First-principles data

r2SCAN gives the (110) facet of CaMgLaAg (No. 99) (8.0 Å film) a density of states within about 0.2 eV of the Fermi level of 0.858 states/eV per atom.
HSE06 gives chalcopyrite ZnSnAs2 (I-42d) a computed widest gap near the Fermi level of 0.658 eV and a computed gap between filled and empty levels of 0.658 eV. Experiment gives it a band gap of 0.7 eV (polycrystal, thermal gap from Arrhenius slope of high-temperature conductivity).